Calculated properties

At the PBE level, LaTiFe4Si4 [C2/m] (+1.5% uniaxial strain along [010]) shows a volume of 14.7 Å³/atom. At the PBEsol level, Al2LuYO6 [P-3m1] (-1% biaxial strain parallel to (10-10)) shows a volume of 11.4 Å³/atom. At the PBEsol level, AlTlSb2 [P-4m2] shows a volume of 32.8 Å³/atom. At the r2SCAN level, indium (In) [Pm-3m] (at 1 GPa) shows a volume of 27.3 Å³/atom. Measurements on In (I4/mmm) at ambient pressure find a volume of 25.49 Å³/atom (diffraction). At the rSCAN level, HfZrO4 [I-4m2] shows a volume of 14.1 Å³/atom. At the PBE level, Al2V3Ti3C4 [P3m1] shows a volume of 11.9 Å³/atom. At the LDA level, ordered WS0.25Se1.75 [Cm] (uniaxial [100] strain of +1.5%) shows a volume of 19.6 Å³/atom. According to SevenNet-0 (machine-learned potential), W4N3 [I4/mmm] has a volume of 11.3 Å³/atom. According to PBEsol, C [Fd-3m] (-1.5% biaxial strain in the (111) plane) has a volume of 5.5 Å³/atom. When unstrained C (Fd-3m) is measured, the volume is 5.67 Å³/atom (323 K, diffraction). At the LDA level, Cu3Ni [P4/mmm] shows a volume of 10.7 Å³/atom. According to MACE-MPA-0 (machine-learned potential), Fe2KSb2 [I4/mmm] has a volume of 22.8 Å³/atom. According to PBE, CsGaOSe [Pmm2] has a volume of 26.7 Å³/atom.